Calculations on PbGe2SnTe5 [P3m1] (pressurized to 2 GPa) with rev-vdW-DF2 yield a lattice constant a of 4.208 Å, a c-axis lattice parameter of 16.85 Å, a density ρ of 7.127 g/cm^3, an avg. NN distance rNN of 2.934 Å, a min. Te–1NN distance of 2.861 Å and a longest Te–neighbour distance in the first coordination sphere of 3.111 Å. With DFT-PBE, we obtain for rutile IrO2 a lattice constant a of 4.529 Å, a c-axis lattice parameter of 3.180 Å, a density ρ of 11.42 g/cm^3, an avg. NN distance rNN of 1.975 Å, a min. O–1NN distance of 1.975 Å and a longest O–neighbour distance in the first coordination sphere of 2.008 Å. In the lab, it shows a = 4.49, c = 3.14 Å (rutile) and a density of 11.7 g/cm³. Calculations on MgZn2O3 [Imm2] ((001) plane strained biaxially by -1.6%) with DFT-PBEsol yield a lattice constant a of 3.184 Å, a lattice constant b of 9.514 Å, a c-axis lattice parameter of 4.638 Å, a density ρ of 4.799 g/cm^3, an avg. NN distance rNN of 1.962 Å and a min. Mg–1NN distance of 1.955 Å. Calculations on NiAs-type MoN (pressurized to 7.5 GPa) with DFT-PBE yield a lattice constant a of 2.836 Å, a c-axis lattice parameter of 5.662 Å, a density ρ of 9.263 g/cm^3, an avg. NN distance rNN of 2.164 Å, a min. N–1NN distance of 2.164 Å and a longest N–neighbour distance in the first coordination sphere of 2.164 Å. When MoN (phase not stated) at ambient pressure is measured, the density is 9180 kg/m³. Calculations on In3P2As [Imm2] with DFT-PBEsol yield a lattice constant a of 4.208 Å, a lattice constant b of 12.62 Å, a c-axis lattice parameter of 5.943 Å, a density ρ of 5.065 g/cm^3 and an avg. NN distance rNN of 2.559 Å. With rev-vdW-DF2, we obtain for MnPTe3 [R-3] a lattice constant a of 6.888 Å, a c-axis lattice parameter of 17.94 Å, a density ρ of 6.334 g/cm^3 and an avg. NN distance rNN of 2.523 Å. With DFT-PBEsol, we obtain for CsGaOSe [Pmm2] a lattice constant a of 3.405 Å, a lattice constant b of 4.039 Å, a c-axis lattice parameter of 7.262 Å, a density ρ of 4.948 g/cm^3 and an avg. NN distance rNN of 2.287 Å. With DFT-PBE, we obtain for NiCu4 [C2/m] ((001) plane strained biaxially by +3%) a lattice constant a of 8.705 Å, a lattice constant b of 2.627 Å, a c-axis lattice parameter of 6.251 Å, a density ρ of 8.695 g/cm^3, an avg. NN distance rNN of 2.506 Å and a min. Ni–1NN distance of 2.500 Å. Calculations on BaAgAs [P63/mmc] (uniaxial strain ∥ [0001]: +0.75%) with DFT-PBE yield a lattice constant a of 4.654 Å, a c-axis lattice parameter of 9.162 Å, a density ρ of 6.185 g/cm^3, an avg. NN distance rNN of 2.968 Å, a min. As–1NN distance of 2.687 Å and a longest As–neighbour distance in the first coordination sphere of 2.687 Å. When unstrained BaAgAs (P63/mmc) is measured, a = 4.613 Å (X-ray diffraction). With PBE+D3(BJ), we obtain for a nanosheet of Mo4SSeTe6 a lattice constant a of 3.377 Å, a lattice constant b of 6.192 Å, an avg. NN distance rNN of 2.624 Å and a thickness between the outermost atoms of 10.36 Å. With DFT-PBEsol, we obtain for rock-salt ZrN [Fm-3m] a lattice constant a of 4.554 Å, a density ρ of 7.399 g/cm^3, an avg. NN distance rNN of 2.277 Å, a min. Zr–1NN distance of 2.277 Å and a longest Zr–neighbour distance in the first coordination sphere of 2.277 Å. Experiment gives ZrN (Fm-3m) a = 4.567 Å (NaCl type) and a density of 7.32 g/cm³ (theoretical density). With DFT-PBEsol, we obtain for LiInO2 [R-3m] (uniaxial strain ∥ [0001]: +1.5%) a lattice constant a of 3.170 Å, a c-axis lattice parameter of 15.18 Å, a density ρ of 5.799 g/cm^3, an avg. NN distance rNN of 2.211 Å, a min. Li–1NN distance of 2.254 Å and a longest Li–neighbour distance in the first coordination sphere of 2.254 Å. Calculations on AlBP2 [Pm] with DFT-PBE yield a lattice constant a of 6.208 Å, a lattice constant b of 3.529 Å, a c-axis lattice parameter of 8.848 Å, a density ρ of 2.563 g/cm^3, an avg. NN distance rNN of 2.085 Å and a β (conventional cell) of 90.40 °. With DFT-PBEsol, we obtain for CuZn3Sn2 [Pmm2] ((100) plane strained biaxially by +0.5%) a lattice constant a of 2.894 Å, a lattice constant b of 6.286 Å, a c-axis lattice parameter of 6.188 Å, a density ρ of 7.332 g/cm^3, an avg. NN distance rNN of 2.582 Å and a min. Cu–1NN distance of 2.434 Å. Calculations on AlIn3AsSb3 [R3m] with DFT-PBEsol yield a lattice constant a of 8.941 Å, a c-axis lattice parameter of 10.91 Å, a density ρ of 5.354 g/cm^3 and an avg. NN distance rNN of 2.637 Å. Calculations on Be2TaScSn2 [P-3m1] (at 4 GPa) with DFT-PBEsol yield a lattice constant a of 3.958 Å, a c-axis lattice parameter of 7.166 Å, a density ρ of 8.221 g/cm^3, an avg. NN distance rNN of 2.479 Å and an average Sn-site bond length (3 nearest neighbors) of 2.339 Å. With DFT-PBEsol, we obtain for ordered AlP0.5As0.5 [R3m] ((0001) plane strained biaxially by -1%) a lattice constant a of 3.902 Å, a c-axis lattice parameter of 19.42 Å, a density ρ of 3.109 g/cm^3, an avg. NN distance rNN of 2.385 Å, a min. As–1NN distance of 2.420 Å and a longest As–neighbour distance in the first coordination sphere of 2.454 Å. With DFT-PBEsol, we obtain for NbMoN2Br2 [P-6m2] a lattice constant a of 3.131 Å, a c-axis lattice parameter of 10.87 Å, a density ρ of 6.776 g/cm^3 and an avg. NN distance rNN of 2.359 Å. With DFT-PBE, we obtain for Ta2O5 [Pmmn] ((001) plane strained biaxially by -0.5%) a lattice constant a of 3.851 Å, a lattice constant b of 13.06 Å, a c-axis lattice parameter of 3.908 Å, a density ρ of 7.465 g/cm^3, an avg. NN distance rNN of 1.917 Å and a min. O–1NN distance of 1.880 Å. When unstrained Ta2O5 (phase not stated) is measured, the density is 8.2 g/cm³ (printed as specific gravity). Calculations on WMoO6 [P4/mmm] with DFT-PBE yield a lattice constant a of 5.405 Å, a c-axis lattice parameter of 3.821 Å, a density ρ of 5.590 g/cm^3 and an avg. NN distance rNN of 1.909 Å. With PBE+D3(BJ), we obtain for ordered MoS0.25Se1.75 [P3m1] a lattice constant a of 3.261 Å, a c-axis lattice parameter of 25.29 Å, a density ρ of 6.906 g/cm^3 and an avg. NN distance rNN of 2.507 Å. With DFT (LDA), we obtain for Sr3HfNb2O9 [Cmmm] (at 2 GPa) a lattice constant a of 5.660 Å, a lattice constant b of 16.97 Å, a c-axis lattice parameter of 3.999 Å, a density ρ of 6.668 g/cm^3, an avg. NN distance rNN of 2.156 Å and an average Nb-site bond length (6 nearest neighbors) of 1.991 Å. With DFT-r2SCAN, we obtain for calcite-type FeCO3 (uniaxial strain ∥ [1-100]: +3%) a lattice constant a of 4.787 Å, a c-axis lattice parameter of 15.10 Å, a density ρ of 3.958 g/cm^3, an avg. NN distance rNN of 1.448 Å, a min. O–1NN distance of 1.283 Å and a longest O–neighbour distance in the first coordination sphere of 1.297 Å. Measurements on unstrained FeCO3 (siderite, R-3c) find a = 4.72, c = 15.46 Å (about 95% FeCO3) and a density of 3.9 g/cm³. With DFT-PBEsol, we obtain for Mo2Co2NiSi4 [P3m1] (-3% biaxial strain in the (0001) plane) a lattice constant a of 3.634 Å, a c-axis lattice parameter of 10.24 Å, a density ρ of 6.818 g/cm^3, an avg. NN distance rNN of 2.286 Å, a min. Si–1NN distance of 2.239 Å and a longest Si–neighbour distance in the first coordination sphere of 2.825 Å.